When (NH4)2CrF5·6H2O [P-3c1, trigonal] is calculated with r2SCAN+U+rVV10, the average volume per atom is 7.9 A^3/atom. We ran DFT-r2SCAN on the Zr-Ti-Rh compound Zr5TiRh6 [C2/m, monoclinic] and found that its average volume per atom is 17.5 A^3/atom. We ran r2SCAN+U on Na2Mn(PO4)F [P2_1/c, monoclinic] and found that its average volume per atom is 12.0 A^3/atom. When SrCuP2O7 [P21/c] is calculated with r2SCAN+U, the average volume per atom is 12.4 A^3/atom. Experiment gives it a volume of 12.35 Å³/atom (293 K, diffraction). When La2Ir3GaSi4 (lanthanum iridium gallium silicide) [P-4m2, tetragonal] is calculated with DFT-r2SCAN, the average volume per atom is 18.0 A^3/atom. We ran DFT-r2SCAN on the La-Mn-Ni compound LaMnNi2 [R-3m, rhombohedral] and found that its average volume per atom is 18.4 A^3/atom. We ran DFT-r2SCAN on Cs2Te4O9 [I-42d, tetragonal] and found that its average volume per atom is 20.0 A^3/atom. When Sc2VRh5B2 [P4/mbm] is calculated with DFT-r2SCAN, the average volume per atom is 13.2 A^3/atom. When Hf4Ti2C3Sb3 [C2/c, monoclinic] is calculated with DFT-r2SCAN, the average volume per atom is 16.6 A^3/atom. When PbReO4F [C2/m, monoclinic] is calculated with r2SCAN+rVV10, the average volume per atom is 19.3 A^3/atom. We ran DFT-r2SCAN on ScMnSi (scandium manganese silicide) [P-62m, hexagonal] and found that its average volume per atom is 16.5 A^3/atom. We ran DFT-r2SCAN on the Sr-Ir-In compound SrIr2In2 [P2_1/m, monoclinic] and found that its average volume per atom is 22.8 A^3/atom. When Nd2CuGe2O8 [Cm, monoclinic] is calculated with r2SCAN+U, the average volume per atom is 12.9 A^3/atom. When the Sc-Zr-Ni-Al compound Sc2ZrNi3Al3 [Amm2, orthorhombic] is calculated with DFT-r2SCAN, the average volume per atom is 15.7 A^3/atom. We ran r2SCAN+rVV10 on FrTlH (francium thallium hydride) [R-3m, rhombohedral] and found that its average volume per atom is 33.0 A^3/atom. When the La-Zn-Sn-Bi compound La2ZnSnBi3 [P-4m2, tetragonal] is calculated with r2SCAN+rVV10, the average volume per atom is 29.8 A^3/atom. We ran r2SCAN+rVV10 on Rb3PrTm2Se6 (rubidium praseodymium thulium selenide) [C2/m, monoclinic] and found that its average volume per atom is 30.4 A^3/atom. We ran DFT-r2SCAN on the Y-Sc compound Y5Sc3 [Cmmm, orthorhombic] and found that its average volume per atom is 30.7 A^3/atom. We ran r2SCAN+rVV10 on Cs2CePd3S6 (cesium cerium palladium sulfide) [Fmmm, orthorhombic] and found that its average volume per atom is 26.2 A^3/atom. We ran DFT-r2SCAN on CsBe2(HPO4)(PO4) [P-1] and found that its average volume per atom is 12.2 A^3/atom. When the Ca-Ag-Au compound Ca2Ag2Au3 [C2/m, monoclinic] is calculated with DFT-r2SCAN, the average volume per atom is 21.6 A^3/atom. When the Sc-Ta-Ru compound ScTa3Ru4 [Pmmm, orthorhombic] is calculated with DFT-r2SCAN, the average volume per atom is 15.8 A^3/atom. When LaY3Co [Pm-3m] is calculated with DFT-r2SCAN, the average volume per atom is 30.6 A^3/atom. We ran DFT-r2SCAN on SrYb2(PO4)2·2H2O [C2/m] and found that its average volume per atom is 11.4 A^3/atom. We ran DFT-r2SCAN on the Rh-Cu compound Rh2Cu5 [C2/c, monoclinic] and found that its average volume per atom is 12.2 A^3/atom. We ran DFT-r2SCAN on Y6Co2Sb (yttrium cobalt antimonide) [Immm, orthorhombic] and found that its average volume per atom is 25.7 A^3/atom. We ran DFT-r2SCAN on TiCuGeAs [P4/nmm] and found that its average volume per atom is 15.2 A^3/atom. When C12H10N6 [P-1, triclinic] is calculated with r2SCAN+rVV10, the average volume per atom is 9.3 A^3/atom. We ran DFT-r2SCAN on Pb2MnPaS5 (lead manganese protactinium sulfide) [Cmc2_1, orthorhombic] and found that its average volume per atom is 25.0 A^3/atom. We ran r2SCAN+rVV10 on C11H11Fe2NO7S2 [P-1, triclinic] and found that its average volume per atom is 11.4 A^3/atom. We ran DFT-r2SCAN on huntite-type TbGa3(BO3)4 and found that its average volume per atom is 9.6 A^3/atom. We ran DFT-r2SCAN on Ta6WMo5 [Immm] and found that its average volume per atom is 16.6 A^3/atom.